Measurements on CaMoO4 (I41/a) find a volume of 12.99 Å³/atom (298 K, diffraction). DFT-r2SCAN predicts that scheelite-type calcium molybdate has a V/N of 13.0 A^3/atom. PBEsol+SOC gives Fe2RuRhPt2 intermetallic (P4mm, #99) ((1,1) superlattice) (remark: not the ground state) a density of states within about 0.4 eV of the Fermi energy of 1.166 states/eV per atom, a largest local magnetic moment (spin contribution) of 2.630 Bohr magnetons and a maximum absolute m_orb over all atomic sites of 0.062 Bohr magnetons. DFT-r2SCAN predicts that A15 Mo3Sn (Pm-3n, #223) has a density of states within about 0.4 eV of the Fermi energy of 0.548 states/eV per atom. DFT-r2SCAN predicts that strontium nickel ruthenium silicide (SrNiRuSi2) (I-4m2, #119) has an enthalpy of formation of -0.65 eV/atom. DFT-r2SCAN gives MnCoZn2 intermetallic (P4/mmm, #123) an enthalpy of formation of -0.12 eV/atom. PBEsol+DMFT gives ZnRuPt3 intermetallic (P2/m, #10) ((1,1) superlattice) a max. long-lived d moment (PM state) of 0.280 Bohr magnetons, a max. instantaneous d moment of 1.549 Bohr magnetons and a m*/m_band of 1.122. DFT-PBEsol gives Mo2Fe3Co2Ni3 intermetallic (Pm, #6) ((1,1) superlattice) a mean interatomic distance between iron and its 14 nearest neighbouring atoms of 2.674 Å and a mean interatomic distance between nickel and its 14 nearest neighbouring atoms of 2.668 Å. PET-OMat-S (machine-learned potential) predicts that strontium lithium phosphide (SrLiP) (P-6m2, #187) has a c44 of 18.54 GPa, a ν (Hill average) of 0.227, a longitudinal wave velocity of the polycrystalline aggregate of 5.044 km s⁻¹, an aggregate shear-wave velocity VS of 2.998 km s⁻¹ and a Debye temperature (elastic) of 349.6 K. Experiment gives Ta (Im-3m) a volume of 18.06 Å³/atom (diffraction). N12-SX gives bcc tantalum a V/N of 18.6 A^3/atom. DFT-PBEsol predicts that HfRuSi (P-6m2) has a density of states within about 0.4 eV of the Fermi energy of 0.679 states/eV per atom, a polycrystalline shear modulus in the Voigt-Reuss-Hill approximation of 66.82 GPa, a Hill Young's modulus EH of 180.4 GPa, a c11 of 336.9 GPa, a c12 of 233.8 GPa and a c13 of 102.2 GPa. DFT-PBEsol gives Cu2CdGeS4 (I-42m) an average electron effective mass of 0.08 m₀. DFT-r2SCAN gives CsRbCaMgSb2 (Pm, #6) ((2,2) superlattice) an enthalpy of formation of -0.86 eV/atom.